crystal  space group  system  method  remark  result  measured
Ti₂Pd₂LiAg  Amm2  -  BEEF-vdW  -  enthalpy of formation -0.26 eV per atom  -
LiHg₂GaTe₄  I4̄2m  -  HSE  -  calculated E_g 1.21 eV  -
CsSnSb  P3m1  -  PBEsol+D3  -  mean atomic volume 38.7 Å^3/atom  -
gurimite (barium orthovanadate)  -  (0001) plane strained biaxially by -0.5%  BLYP  -  calculated E_g 3.56 eV  unstrained Ba3V2O8 (R-3m): band gap = 3.8 eV (powder, diffuse reflectance)
K₃HF₂  Immm  -  SevenNet-0 (machine-learned potential)  -  min. optical phonon freq. at Γ (imag. as negative) 92.52 cm⁻¹  -
Cd₂Mg₂S₃Se  Amm2  -  GGA-PBEsol  -  enthalpy of formation -0.99 eV per atom  -
CrMoSi4C6  P3m1  -  MACE-MPA-0 (machine-learned potential)  -  C44 69.39 GPa; polycrystalline Poisson's ratio ν (Hill average) 0.261; aggregate compressional wave velocity V_P 8.317 km/s; aggregate shear-wave velocity V_S 4.727 km/s; Debye temperature from elastic constants 703.7 K  -
CsLiHfBr₄Cl₂  C2  -  PET-MAD-S 1.6 (machine-learned potential)  -  G_H 5.35 GPa; aggregate Young's modulus Y (VRH) 14.08 GPa; polycrystalline Poisson's ratio ν (Hill average) 0.315; aggregate compressional wave velocity V_P 2.317 km/s; aggregate shear-wave velocity V_S 1.204 km/s; Debye temperature from elastic constants 122.2 K  -
Sc4SSeTe4  Pm  -  rVV10  without LO-TO splitting  highest phonon wavenumber at q = 0 (without LO–TO splitting) 282 cm⁻¹  -
TiCoPtGa  I4̄m2  -  HSE  without LO-TO splitting  highest phonon wavenumber at q = 0 (without LO–TO splitting) 289 cm⁻¹  -
Ba₆SSe₃Te₂  C2/m  -  GGA-PBEsol  -  hole effective mass m_h* harmonically averaged over directions 0.440 m0; G_H 21.16 GPa; aggregate Young's modulus Y (VRH) 53.44 GPa; polycrystalline Poisson's ratio ν (Hill average) 0.263; aggregate compressional wave velocity V_P 3.598 km/s  -
La₂HfZrO₇  Cm  -  r²SCAN  without LO-TO splitting  highest phonon wavenumber at q = 0 (without LO–TO splitting) 787 cm⁻¹  -